First-principles data

LDA (VWN) predicts that hcp Y [P63/mmc] (+1.5% uniaxial strain along [11-20]) has a density of states within about 0.2 eV of the Fermi level of 2.009 states/eV per atom and a mean Fermi velocity of 2.566 10⁵ m/s. PBE+D4 gives hexagonal ZnMg [P-6m2] (+1.5% biaxial strain in the (0001) plane) a density of states within about 0.2 eV of the Fermi level of 0.317 states/eV per atom, a mean Fermi velocity of 11.06 10⁵ m/s, an energy relative to the unstrained cell of 1.744 meV/atom and a mean in-plane stress, positive in tension of 1.151 GPa. rev-vdW-DF2 predicts that trigonal MoSnS4 [P3m1] (at 4 GPa) has a density of states within about 0.2 eV of the Fermi level of 0.203 states/eV per atom. SCAN predicts that tetrataenite (FeNi) has a density of states within about 0.2 eV of the Fermi level of 0.581 states/eV per atom, a mean Fermi velocity of 5.206 10⁵ m/s, a spin polarisation near the Fermi level of -50.50 % and a largest spin moment on one atom of 2.851 μB. Experimentally, FeNi (alloy, Fm-3m) has an ordered moment of 2.6 μB (for Fe, neutron diffuse scattering). DFT (LDA) predicts that monoclinic Nb2VHfN4 [P2/m] (+1.6% biaxial strain in the (100) plane, other dimensions held) has a density of states within about 0.2 eV of the Fermi level of 0.568 states/eV per atom, an energy relative to the unstrained cell of 11.15 meV/atom and a mean in-plane stress, positive in tension of 11.03 GPa. PBEsol+U gives tetragonal Cr2CaBaO6 [P4/mmm] (no spin) a density of states within about 0.2 eV of the Fermi level of 0.596 states/eV per atom. vdW-DF-cx predicts that rhombohedral NiRuGe4 [R-3m] (on the lattice of RuNiSi4) has a density of states within about 0.2 eV of the Fermi level of 0.362 states/eV per atom. DFT (LDA) gives CuAu-type BiLi a density of states within about 0.2 eV of the Fermi level of 0.311 states/eV per atom and a mean Fermi velocity of 13.95 10⁵ m/s. revPBE predicts that tetragonal sodium iron arsenide [P4/nmm] (+1% uniaxial strain along [001]) (remark: doubtful) has a density of states within about 0.2 eV of the Fermi level of 0.516 states/eV per atom. DFT-PBEsol predicts that β-nickel monoaluminide (on the lattice of NiMn) has a density of states within about 0.2 eV of the Fermi level of 0.410 states/eV per atom, a mean Fermi velocity of 7.443 10⁵ m/s and a largest spin moment on one atom of 0.000 μB. DFT (LDA) predicts that orthorhombic In2Cu3Au3 [Amm2] has a density of states within about 0.2 eV of the Fermi level of 0.332 states/eV per atom. LAK predicts that tetragonal iron(II) sulfide [P4/nmm] (at 2 GPa) (remark: doubtful) has a density of states within about 0.2 eV of the Fermi level of 0.455 states/eV per atom and a mean Fermi velocity of 3.682 10⁵ m/s. PBE+SOC predicts that hexagonal InCu5 [P-6m2] has a density of states within about 0.2 eV of the Fermi level of 0.270 states/eV per atom. WC gives a two-dimensional structure of Nb3Se4 a density of states within about 0.2 eV of the Fermi level of 0.631 states/eV per atom. DFT-PBEsol gives merenskyite (palladium ditelluride) (-3% biaxial strain in the (0001) plane) a density of states within about 0.2 eV of the Fermi level of 0.491 states/eV per atom, an energy relative to the unstrained cell of 16.75 meV/atom and a mean in-plane stress, positive in tension of -3.777 GPa. GFN1-xTB (tight binding) gives a sheet of NbW2S5Se (-1.5% uniaxial strain along a shortest lattice vector) a density of states within about 0.2 eV of the Fermi level of 0.654 states/eV per atom, an energy relative to the unstrained cell of 2.129 meV/atom and a uniaxial stress, positive in tension of -1.392 N/m. DFT-r2SCAN gives monoclinic PtTiZr2Si4 [Pm] (-1% biaxial strain in the (001) plane) a density of states within about 0.2 eV of the Fermi level of 0.434 states/eV per atom, an energy relative to the unstrained cell of 2.196 meV/atom and a mean in-plane stress, positive in tension of -2.079 GPa. DFT-PBEsol predicts that orthorhombic Ni2FeMn [Pmmm] (+2.4% shear strain between [010] and [001]) (remark: not the ground state) has a density of states within about 0.2 eV of the Fermi level of 1.256 states/eV per atom, a mean Fermi velocity of 2.231 10⁵ m/s, a spin polarisation near the Fermi level of 38.79 %, a largest spin moment on one atom of 2.278 μB, an energy relative to the unstrained cell of 2.852 meV/atom and a shear stress of 3.582 GPa. LAK gives Ni2Sn [P63/mmc] a density of states within about 0.2 eV of the Fermi level of 0.629 states/eV per atom. DFT-PBE predicts that orthorhombic CoFeB2 [Pmc2_1] has a density of states within about 0.2 eV of the Fermi level of 0.546 states/eV per atom, a spin polarisation near the Fermi level of -60.68 % and a largest spin moment on one atom of 1.140 μB. r2SCAN+SOC gives hexagonal PtRu [P-6m2] (-3% biaxial strain in the (11-20) plane) a density of states within about 0.2 eV of the Fermi level of 1.163 states/eV per atom and a mean Fermi velocity of 3.810 10⁵ m/s. DFT-r2SCAN gives tetragonal NbHfO4 [P-4m2] (+2% biaxial strain in the (001) plane) (remark: doubtful: the average over energy may be far from the value at the Fermi level itself, and can even change the other way) a density of states within about 0.2 eV of the Fermi level of 0.656 states/eV per atom. PBE+D3(BJ) gives rhombohedral zirconium monobromide [R-3m] (remark: doubtful) a density of states within about 0.2 eV of the Fermi level of 0.200 states/eV per atom. DFT (LDA) predicts that monoclinic Ti3HfSi2Ge2 [Pm] (+2% uniaxial strain along [100]) has a density of states within about 0.2 eV of the Fermi level of 0.297 states/eV per atom.